Computed values

compound, symmetry, method, remark, volume [Å³ per atom], lab value
CrNi2, "I4/mmm, #139", MEAM (force field), -, 11.3, -
Cs3H2F, "Immm, #71", DFT (PBEsol), -, 28.8, -
Mn2FeCo7, "P1, #1", DFT (PBEsol), -, 10.8, -
Zr4CoGa, P4/mcc, r2SCAN meta-GGA, -, 19.5, -
RuNiGeSi, "P2_1, #4", r2SCAN meta-GGA, -, 12.7, -
Ti2CuPtAl4, P4/mmm, r2SCAN meta-GGA, -, 14.9, -
Ta3Al2, "P4/mbm, #127", DFT (PBEsol), -, 16.6, -
YbCeSe3, "Cmcm, #63", PET-OMat-S (machine-learned potential), -, 26.6, volume 25.98 Å³/atom (diffraction)
TaNbNi2Si4, P4mm, HSE06 hybrid DFT, doubtful, 13.6, -
La3YSi4, Amm2, HISS+SOC, -, 24.7, -
Sc2MoO6, "I-42m, #121", HSE06 hybrid DFT, -, 12.2, -
PtCdAg3, Cm, HSE06 hybrid DFT, -, 17.5, -